TaRu (P4/mmm): calculated and measured properties

Young's modulus. Calculations give 218 GPa with r2SCAN meta-GGA, 200 GPa with DFT (PBE), 181.4 GPa with PET-OMat-S (machine-learned potential) and 213.6 GPa with DFT (PBEsol). Experiment gives 250 GPa (L1_0).

Density. Calculations give 15.12 g/cm³ with DFT (PBEsol), 14.89 g/cm³ with r2SCAN meta-GGA and 14.64 g/cm³ with DFT (PBE). In the lab it is 14.83 g/cm³ (L1_0).

Lattice constant a. Calculations give 3.056 Å with DFT (PBE), 3.024 Å with DFT (PBEsol) and 3.049 Å with r2SCAN meta-GGA. Experiment gives 3.02 Å (diffraction), 3.155 Å (diffraction) and 3.053 Å (diffraction).